First-principles data

* NbWIr6 (P-6m2): r2SCAN mean atomic volume 14.7 A^3/atom
* AlAsS2 (P2/c): OFR2 mean atomic volume 19.2 A^3/atom
* Be2Zn3S5 (R3m): r2SCAN mean atomic volume 17.5 A^3/atom
* HfTiZr2O2 (P1), 4.5 GPa: r2SCAN mean atomic volume 14.6 A^3/atom
* BaMgAgGa (R3m): CHGNet 0.3.0 (machine-learned potential) mean atomic volume 28.5 A^3/atom
* PbCa2CuSi2O8 (P-3m1): r2SCAN mean atomic volume 12.1 A^3/atom
* Pb4CdS5 (Immm): r2SCAN mean atomic volume 25.4 A^3/atom
* Cd5SnS5Se (Cm): PET-OMat-S+D3(BJ) (machine-learned potential) mean atomic volume 25.9 A^3/atom
* Cd3Hg2Se5 (Imm2): PET-OMAD-S (machine-learned potential) mean atomic volume 28.4 A^3/atom
* In5Ga3Se7S (P3m1): HSE06+D3 mean atomic volume 27.7 A^3/atom
* Nb4Ga2GeC (P-3m1): r2SCAN mean atomic volume 15.8 A^3/atom
* NbV2Sn (Ama2): PET-MAD-S 1.6 (machine-learned potential) mean atomic volume 16.2 A^3/atom
* Ba2Pt4In3Ga (P-4m2): PET-OMat-S (machine-learned potential) mean atomic volume 24.6 A^3/atom
* Ni2Ge (P6_3/mmc): PBEsol mean atomic volume 11.4 A^3/atom
* Sc2NaInSe4 (P2/m): LDA mean atomic volume 22.6 A^3/atom
* Pb2SnSiSb4 (I-4), 1.5 GPa: TM mean atomic volume 26.4 A^3/atom
* La2RhCd4Ge2 (I4/mmm): r2SCAN mean atomic volume 24.1 A^3/atom
* GeCl3 (R-3): r2SCAN+D3(BJ) mean atomic volume 29.8 A^3/atom
* FePt (Pm-3m): r2SCAN (remark: not the ground state) mean atomic volume 14.2 A^3/atom; vs observed: FePt (P4/mmm): volume 13.70 Å³/atom (diffraction)
* W (Im-3m): GFN1-xTB (tight binding) mean atomic volume 17.1 A^3/atom; vs observed: volume 15.85 Å³/atom (298 K, diffraction)
* C5H4N2O2 (P2_1/m), -1% uniaxial strain parallel to [010]: rVV10 mean atomic volume 9.5 A^3/atom; vs observed: unstrained C5H4N2O2 (P21/m): volume 10.17 Å³/atom (293 K, diffraction)
* CdAu5P (P4/mmm): PBEsol+D3(BJ) mean atomic volume 17.2 A^3/atom
* PbSi5Ge6 (P3m1), at 1.5 GPa: PBEsol mean atomic volume 22.2 A^3/atom
* BaTi2O5 (Pnma), +1.6% uniaxial strain along [010]: PET-MAD-S 1.6 (machine-learned potential) mean atomic volume 13.8 A^3/atom; vs observed: unstrained BaTi2O5 (C2): volume 12.70 Å³/atom (293 K, diffraction)